Computed values

Compound & Symmetry & Method & Result & measured \\
\hline
yttrium lutetium cobalt carbide Y$_3$LuCo$_4$C$_4$ & I$\bar{4}$2m & BEEF-vdW & formation energy -0.35 eV per atom & - \\
HfRuRhAl & F-43m & GGA-PBEsol & Poisson's ratio (Hill average) 0.278; longitudinal speed of sound in a polycrystal 5.675 km/s; transverse speed of sound in a polycrystal 3.146 km/s; elastic Debye temperature 424.0 K & - \\
Ti-Rh-Cu compound TiRhCu$_2$ & P4/nmm & optPBE-vdW & density of states within about 0.2 eV of the Fermi level 0.670 states/eV per atom & - \\
In2S3 & R-3c & r2SCAN+rVV10 & volume 22.1 Å³ per atom & volume = 21.83 Å³/atom (diffraction) \\